DFT results

* chalcopyrite MgSiAs2 (I-42d): an optimally tuned hybrid with spin-orbit coupling calculated band gap 1.95 eV [experiment: band gap = 1.83 eV]
* cubic MgNi3B (Pm-3m): r²SCAN (remark: the magnetic order is undecided) net moment 0.11 μB per atom